Simulation summary

## chalcopyrite CuGaTe2
PET-OMAD-S (machine-learned potential) results
single-crystal elastic constant C44: 30.80 GPa
Hill-averaged Poisson ratio: 0.315
longitudinal acoustic velocity (polycrystalline average): 3.724 km s⁻¹
transverse wave speed c_T in a polycrystalline solid: 1.935 km s⁻¹
θ_D from the mean sound velocity: 215.1 K
experiment: longitudinal speed of sound 3.98 km/s (roughly, by ultrasonic pulses), transverse speed of sound 2.072 km/s, Debye temperature 229 K (from elastic constants, from speeds of sound)

## SrPtAuZn (space group R3m)
MACE-MPA-0 (machine-learned potential) results
single-crystal elastic constant C44: 21.21 GPa
Hill-averaged Poisson ratio: 0.314
longitudinal acoustic velocity (polycrystalline average): 3.159 km s⁻¹
transverse wave speed c_T in a polycrystalline solid: 1.646 km s⁻¹
θ_D from the mean sound velocity: 192.4 K

## rhombohedral VPbO2 (space group R-3m)
SevenNet-l3i5 (machine-learned potential) results
single-crystal elastic constant C44: 18.41 GPa
Hill-averaged Poisson ratio: 0.424

## hexagonal Ti3GaN2 (space group P6_3/mmc)
SevenNet-l3i5 (machine-learned potential) results
single-crystal elastic constant C44: 91.93 GPa
Hill-averaged Poisson ratio: 0.303
longitudinal acoustic velocity (polycrystalline average): 7.849 km s⁻¹
transverse wave speed c_T in a polycrystalline solid: 4.171 km s⁻¹
θ_D from the mean sound velocity: 607.9 K

## rhombohedral Lu3S2 (space group R-3m)
PET-OMat-S (machine-learned potential) results
single-crystal elastic constant C44: 57.98 GPa
Hill-averaged Poisson ratio: 0.256
longitudinal acoustic velocity (polycrystalline average): 3.991 km s⁻¹
transverse wave speed c_T in a polycrystalline solid: 2.286 km s⁻¹
θ_D from the mean sound velocity: 269.3 K

## rhombohedral NaGaH (space group R-3m)
MACE-MPA-0 (machine-learned potential) results
single-crystal elastic constant C44: 20.78 GPa
Hill-averaged Poisson ratio: 0.259
longitudinal acoustic velocity (polycrystalline average): 4.211 km s⁻¹
transverse wave speed c_T in a polycrystalline solid: 2.402 km s⁻¹
θ_D from the mean sound velocity: 307.8 K

## Ba3Ti2O6 (space group I4/mmm)
MACE-MPA-0 (machine-learned potential) results
single-crystal elastic constant C44: 35.98 GPa
Hill-averaged Poisson ratio: 0.248
longitudinal acoustic velocity (polycrystalline average): 4.771 km s⁻¹
transverse wave speed c_T in a polycrystalline solid: 2.763 km s⁻¹
θ_D from the mean sound velocity: 358.0 K

## rhombohedral In4Ga3P3As4 (space group R3m)
GGA-PBEsol results
single-crystal elastic constant C44: 30.30 GPa
Hill-averaged Poisson ratio: 0.277
empirically predicted hardness H_V: 5.097 GPa
longitudinal acoustic velocity (polycrystalline average): 4.630 km s⁻¹
transverse wave speed c_T in a polycrystalline solid: 2.570 km s⁻¹
θ_D from the mean sound velocity: 292.9 K

## rhombohedral Be2Mg3Se5 (space group R3m)
MACE-MPA-0 (machine-learned potential) results
single-crystal elastic constant C44: 15.05 GPa
Hill-averaged Poisson ratio: 0.330
longitudinal acoustic velocity (polycrystalline average): 4.969 km s⁻¹
transverse wave speed c_T in a polycrystalline solid: 2.502 km s⁻¹
θ_D from the mean sound velocity: 293.4 K

## cubic InNiSb (space group F-43m)
r²SCAN results
single-crystal elastic constant C44: 32.93 GPa
Hill-averaged Poisson ratio: 0.327
longitudinal acoustic velocity (polycrystalline average): 4.223 km s⁻¹
transverse wave speed c_T in a polycrystalline solid: 2.141 km s⁻¹
θ_D from the mean sound velocity: 262.9 K

## cubic CaMgAgLa (space group F-43m)
r²SCAN results
single-crystal elastic constant C44: 22.61 GPa
Hill-averaged Poisson ratio: 0.295
longitudinal acoustic velocity (polycrystalline average): 3.708 km s⁻¹
transverse wave speed c_T in a polycrystalline solid: 2.000 km s⁻¹
θ_D from the mean sound velocity: 217.4 K

## trigonal Ga5AlSb5As (space group P3m1)
GGA-PBEsol results
single-crystal elastic constant C44: 25.55 GPa
Hill-averaged Poisson ratio: 0.257
empirically predicted hardness H_V: 4.708 GPa
longitudinal acoustic velocity (polycrystalline average): 4.229 km s⁻¹
transverse wave speed c_T in a polycrystalline solid: 2.420 km s⁻¹
θ_D from the mean sound velocity: 265.1 K

## tetragonal AgAlSiSe4 (space group I-4)
MACE-MPA-0 (machine-learned potential) results
single-crystal elastic constant C44: 19.46 GPa
Hill-averaged Poisson ratio: 0.308
longitudinal acoustic velocity (polycrystalline average): 3.428 km s⁻¹
transverse wave speed c_T in a polycrystalline solid: 1.805 km s⁻¹
θ_D from the mean sound velocity: 202.0 K

## Mn4Fe2GeSi (space group P-4m2)
PET-OMat-S (machine-learned potential) results
single-crystal elastic constant C44: 146.1 GPa
Hill-averaged Poisson ratio: 0.270
longitudinal acoustic velocity (polycrystalline average): 6.923 km s⁻¹
transverse wave speed c_T in a polycrystalline solid: 3.884 km s⁻¹
θ_D from the mean sound velocity: 573.5 K

## tetragonal BaMg2AgSi (space group I4mm)
PET-OMAD-S (machine-learned potential) results
single-crystal elastic constant C44: 26.11 GPa
Hill-averaged Poisson ratio: 0.265
longitudinal acoustic velocity (polycrystalline average): 4.149 km s⁻¹
transverse wave speed c_T in a polycrystalline solid: 2.347 km s⁻¹
θ_D from the mean sound velocity: 267.5 K

## rhombohedral NaIrSe2 (space group R3m)
PET-MAD-S 1.6 (machine-learned potential) results
single-crystal elastic constant C44: 12.40 GPa
Hill-averaged Poisson ratio: 0.327
longitudinal acoustic velocity (polycrystalline average): 3.537 km s⁻¹
transverse wave speed c_T in a polycrystalline solid: 1.795 km s⁻¹
θ_D from the mean sound velocity: 217.9 K